Simulation summary

Sr2RhZnN (space group P4/mmm) was studied in WC, where its calculated E_gap equals 0.00 eV. Co7Al2 (space group P-3m1) (magnetic ordering: ferromagnetic) was studied in r²SCAN-L (remark: doubtful: it includes the strain energy of another functional's geometry), where its formation energy from the elements equals -0.19 eV per atom. Within rVV10, C6H3I3 (space group P2_12_12_1) is found to have a cell volume per atom of 18.2 Å3/atom. As measured, it has a volume of 18.62 Å³/atom (161 K, diffraction). ZrTa2Si2 (space group P4/mbm) was studied in PBEsol, where its formation energy from the elements equals -0.70 eV per atom. Within CHGNet 0.3.0 (machine-learned potential), PdB2SiO6 (space group R-3) is found to have a bulk elastic modulus of 166 GPa. Mg2CdZnS4 (space group P3m1) (+2.4% isotropic strain within the (0001) plane) was studied in PBEsol, where its calculated smallest direct gap equals 1.876 eV. Within PET-OMat-S (machine-learned potential), Cd4SnSe5 (space group I4/mmm) (uniaxial strain ε = -0.75% along [110]) is found to have a strain energy per atom of 0.356 meV per atom and a uniaxial normal stress (compression negative) of -0.647 GPa. Within LDA, HfSnS3Se (space group Cm) (uniaxial strain ε = -1.6% along [010]) is found to have a calculated E_gap of 0.00 eV. Within HSE06, SrZrN2 (space group I-42d) (1.5 GPa) is found to have a lattice parameter along the a axis of 5.804 angstrom, a unit cell dimension c of 8.289 angstrom, a crystallographic density Dx of 4.921 g/cc, an average nearest-neighbor distance ⟨dNN⟩ of 2.194 angstrom, a shortest Sr nearest-neighbour distance of 2.572 angstrom and a longest Sr bond length in the first coordination shell of 2.572 angstrom. B3Al5As3Sb5 (space group R3m) was studied in PET-OMat-S (machine-learned potential), where its formation energy from the elements equals 0.12 eV per atom. La2Te2S (space group R-3m) (+1.5% biaxial strain in the (0001) plane) was studied in HSE06+D3, where its calculated E_gap equals 1.80 eV. Within r²SCAN+D4, InGaZnO4 (space group R3m) (-1.5% isotropic strain within the (11-20) plane) (remark: doubtful) is found to have a hole conductivity effective mass (directional harmonic mean) of 1.262 mₑ. Within r²SCAN+rVV10, ScBi4Se7 (space group P-3m1) is found to have a cell volume per atom of 28.0 Å3/atom. EuMg5Ga2 (space group Immm) was studied in PBEsol, where its formation energy from the elements equals -0.23 eV per atom. Within r2SCAN, Co5Al (space group P-62m) (+1% biaxial strain in the (0001) plane) is found to have a density of states within about 0.2 eV of the Fermi energy of 0.672 states/eV per atom, a spin polarisation of the electronic states near the Fermi level of -57.18 % and a maximum site-projected spin moment of 1.810 μB. Within PBEsol, ZnGeS3 (space group R-3) (remark: doubtful: it relaxed to a cell whose proportions differ from the given one's by over 8%) is found to have a conduction-band effective mass of 0.12 mₑ.